Simulation summary

When tetragonal gadolinium oxybromide (P4/nmm, #129) (-3% (001) biaxial strain) is calculated with hybrid DFT (HSE06), the largest spin moment on one atom is 6.846 μB.
We ran DFT (r2SCAN) on monoclinic manganese phosphorus trisulfide (C2/m, #12) (remark: not the ground state) and found that its largest spin moment on one atom is 4.400 μB. Experimentally, it has an ordered moment of 4.43 μB (monoclinic layered, antiferromagnetic, for Mn, neutron powder diffraction).